Na2SiBr6 (Fm-3m); optB86b-vdW; heat of formation: -1.0 eV per atom
monoclinic FeGaF₆ (P2₁/c); r2SCAN meta-GGA; heat of formation: -2.8 eV per atom
WMoF6 (Fm-3m); r2SCAN+U; heat of formation: -2.6 eV per atom
tetragonal zinc germanium dinitride (I4̄2d); r2SCAN+rVV10; heat of formation: -0.4 eV per atom
NaCl-type scandium monophosphide; r2SCAN meta-GGA; heat of formation: -1.7 eV per atom; vs observed: formation enthalpy = -343 kJ/mol (298 K, Knudsen effusion at 1767-2209 K)
NaAlGeSe4 (I-4); r2SCAN+rVV10; heat of formation: -0.8 eV per atom
Mn2NiBe (Pmma), no spin; r2SCAN+rVV10; heat of formation: 0.1 eV per atom
triclinic Fe₃TcO₆ (P1); r2SCAN+U; heat of formation: -1.7 eV per atom
monoclinic RaCu₂ThSe₄ (C2/m); r2SCAN+rVV10; heat of formation: -1.4 eV per atom
orthorhombic cobalt(IV) oxide (Pnnm); r2SCAN+U+rVV10; heat of formation: -0.9 eV per atom
KPaF6 (Cmme); r2SCAN meta-GGA; heat of formation: -3.9 eV per atom
tetragonal RbTlCl₄ (I4₁/a); r2SCAN+rVV10; heat of formation: -1.4 eV per atom
orthorhombic AgSr₂O₃ (Immm); r2SCAN meta-GGA; heat of formation: -2.1 eV per atom
tetragonal CrCl (I4̄m2); r2SCAN meta-GGA; heat of formation: -0.6 eV per atom
monoclinic Ba₂CoO₄ (P2₁/c); r2SCAN+U; heat of formation: -2.3 eV per atom
trigonal Eu₂(BO₃)Cl (P3̄m1); DFT (PBE); heat of formation: -2.7 eV per atom
Cs3Cu2Br5 (Cmcm); r2SCAN+rVV10; heat of formation: -1.4 eV per atom
monoclinic BiAsTe (P2₁/m); DFT (PBE); heat of formation: 0.0 eV per atom
orthorhombic Cs₃Er₂Sb₃ (Cmcm); r2SCAN meta-GGA; heat of formation: -0.8 eV per atom
orthorhombic Lu₃Ni (Pnma); DFT (PBE); heat of formation: -0.3 eV per atom
tetragonal LiIrAs (P4/nmm); r2SCAN meta-GGA; heat of formation: -0.5 eV per atom
trigonal Zn₄FeScO₇ (P3m1); r2SCAN+U; heat of formation: -2.1 eV per atom
rhombohedral ordered NiSe₁.₅S₀.₅ (R3̄); r2SCAN+rVV10; heat of formation: -0.4 eV per atom
orthorhombic UOsB₄ (Cmmm); r2SCAN meta-GGA; heat of formation: -0.5 eV per atom
orthorhombic indium monochloride (Pnma); DFT (PBE); heat of formation: -0.9 eV per atom; vs observed: InCl (II): formation enthalpy = -44.5 kcal/mol (298 K)
orthorhombic lutetium oxide chloride (Pmmn); HSE06+D3; heat of formation: -3.2 eV per atom; vs observed: LuOCl (phase not stated): formation enthalpy = -990 kJ/mol (298 K)
tetragonal Rb₂WBr₆Cl (I4₁/amd); r2SCAN meta-GGA; heat of formation: -1.2 eV per atom
cubic ThPb (Fm3̄m); DFT (PBE); heat of formation: -0.3 eV per atom
orthorhombic BaAl₂B₂O₇ (Pmn2₁); HSE06 hybrid DFT; heat of formation: -2.9 eV per atom
orthorhombic BaErCuSe₃ (Cmcm); HSEsol; heat of formation: -1.9 eV per atom
Cs2ZnFe(CN)6 (Fm-3m); r2SCAN+rVV10; heat of formation: -0.2 eV per atom
CrB-type SrSi (Cmcm); r2SCAN meta-GGA; heat of formation: -0.5 eV per atom; vs observed: formation enthalpy = -103.4 kJ/mol (powder, 298 K, Knudsen effusion mass spectrometry and weight loss)